{"compound": "CoPd7Pt", "space_group": "Imm2", "method": "PBEsol", "volume [Å³ per atom]": 14.2}
{"compound": "NaO", "space_group": "P-6m2", "method": "HSE06", "volume [Å³ per atom]": 12.7, "measured": "NaO (P-62m): volume = 12.48 Å³/atom (diffraction)"}
{"compound": "LiCuRuBr6", "space_group": "R3", "method": "LDA", "volume [Å³ per atom]": 22.2}
{"compound": "FeIr3Zn2", "space_group": "Cmmm", "method": "PET-OMat-S (machine-learned potential)", "volume [Å³ per atom]": 13.8}